Computed values

When GeLi2RaSe4 (I-42m) (-0.8% isotropic strain within the (001) plane) is calculated with r2SCAN+D3(BJ)-ATM, the volume is 26.3 A^3/atom. When Al2CO (P-4m2) (+3% isotropic strain within the (001) plane) is calculated with MACE-MPA-0 (machine-learned potential), the volume is 11.6 A^3/atom. We ran CHGNet 0.3.0 (machine-learned potential) on CaMg2N2 (P-3m1) (-0.75% axial strain in the [0001] direction) and found that its volume is 13.4 A^3/atom. We ran LAK on AgCl6Ta (R-3) and found that its volume is 25.3 A^3/atom. As measured, OSn (P4/nmm) has a volume of 18.13 Å³/atom (296 K, diffraction). When OSn (Fm-3m) is calculated with r2SCAN+rVV10, the volume is 16.2 A^3/atom. We ran optB86b-vdW on Hf4O9Sn (C2) and found that its volume is 15.8 A^3/atom. We ran rVV10 on Ge2PtS6 (C2/m) and found that its volume is 20.2 A^3/atom. When BiF6HgNa (P3) is calculated with vdW-DF3-opt1, the volume is 13.0 A^3/atom. When CaMg2Cd3 (P4/mmm) is calculated with DFT-PBEsol, the volume is 22.5 A^3/atom. We ran DFT (r2SCAN) on CuSSe2SnY (Cc) (+1.2% isotropic strain within the (100) plane) and found that its volume is 24.4 A^3/atom. We ran PET-OMAD-S+D3(BJ) (machine-learned potential) on Mg2OS (Cmmm) and found that its volume is 16.8 A^3/atom. When In5Ni6Sn (R32) is calculated with MACE-MPA-0 (machine-learned potential), the volume is 18.0 A^3/atom. Experiment gives unstrained Cu2GeSe3 (Cc) a volume of 21.48 Å³/atom (293 K, diffraction). We ran BEEF-vdW on orthorhombic Cu2GeSe3 (Imm2) (+0.5% isotropic strain within the (001) plane) and found that its volume is 23.1 A^3/atom. When AlAsInSb (P2221) is calculated with HSEsol, the volume is 27.9 A^3/atom. We ran DFT (r2SCAN) on Ag2BaS2Se2Sn (C2) and found that its volume is 27.0 A^3/atom. When unstrained CuSn (P63/mmc) is measured, the volume is 19.33 Å³/atom (diffraction). When NiAs-type CuSn (-1.2% isotropic strain within the (10-10) plane) is calculated with PET-OMAD-S (machine-learned potential), the volume is 18.0 A^3/atom.